DFT results

formula & symmetry & system & functional & remark & result & experiment \\
\hline
orthorhombic ReV₂WS₈ & Pmm2, #25 & in the unit cell of WMo₂ReS₈ & r2SCAN+D3(BJ) & - & electronic density of states near the Fermi level (within about 0.4 eV) 0.260 states/eV per atom & - \\
trigonal Zr₂HfN₃ & P3̄m1, #164 & -3% equibiaxial strain in (0001) & GGA-PBEsol & - & electronic density of states near the Fermi level (within about 0.2 eV) 0.290 states/eV per atom; energy difference ΔE with respect to the unstrained lattice 33.59 meV/atom; average of the two in-plane principal stresses (tension taken as positive) -16.02 GPa & - \\
hexagonal Ca₄RbAsO₃ & P6̄m2, #187 & in the unit cell of KCa₄AsO₃ & revTPSS & - & direction-averaged hole mass mh (harmonic mean) 2.195 mₑ & - \\
tetragonal PbCdTi₂ & I4/mmm, #139 & - & SCAN & doubtful: it includes the strain energy of another functional's geometry & ΔE relative to the Pmmm configuration -19.62 meV/atom & - \\
monoclinic Ni₂Fe₃ & C2/m, #12 & +1.2% equibiaxial strain in (100) & EAM (force field) & doubtful: this method may have relaxed the cell to another structure than the given one & energy difference ΔE with respect to the unstrained lattice 2.600 meV/atom; average of the two in-plane principal stresses (tension taken as positive) 3.178 GPa & - \\
trigonal SnW₃SSe₇ & P3m1, #156 & - & GFN1-xTB (tight binding) & doubtful: it relaxed to a cell whose proportions differ from the given one's by over 8% & electronic density of states near the Fermi level (within about 0.4 eV) 0.148 states/eV per atom & - \\
hexagonal TePF & P6̄m2, #187 & - & rev-vdW-DF2 & - & formation energy from the elements -0.1 eV atom⁻¹ & - \\
monoclinic Zr₃Hf₃C₂N₂ & Pm, #6 & -0.8% equibiaxial strain in (010) & PET-OMAD-S (machine-learned potential) & - & energy difference ΔE with respect to the unstrained lattice 2.251 meV/atom; average of the two in-plane principal stresses (tension taken as positive) -3.086 GPa & - \\
LaYO3 & P3m1 & - & HSE03 & - & calculated minimum direct band gap 5.734 eV & - \\
rhombohedral CrZnF₆ & R3̄, #148 & - & GGA-PBE & - & highest spin magnetic moment among all atomic sites 1.976 μB & - \\
monoclinic GeSi₂ & C2/m, #12 & uniaxial strain ε = +3.6% along [100] & Tersoff (force field) & - & cell volume per atom 21 A^3/atom & - \\
trigonal GaIn₂N₃ & P3m1, #156 & - & GGA-PBEsol & - & formation energy from the elements -0.1 eV atom⁻¹ & - \\
InScN2 & P3m1 & - & GGA-PBEsol & - & calculated VBM–CBM gap 1.5 eV & - \\
tetragonal WHf₂SiO₈ & I4̄m2, #119 & - & GGA-PBE & - & cell volume per atom 12 A^3/atom & - \\
rhombohedral NbHfCSn & R3m, #160 & 1 GPa & SevenNet-l3i5 (machine-learned potential) & - & cell volume per atom 19 A^3/atom & - \\
C15 V₂Zr & Fd3̄m, #227 & - & GGA-PBE & - & cell volume per atom 17 A^3/atom & volume = 17.09 Å³/atom (diffraction) \\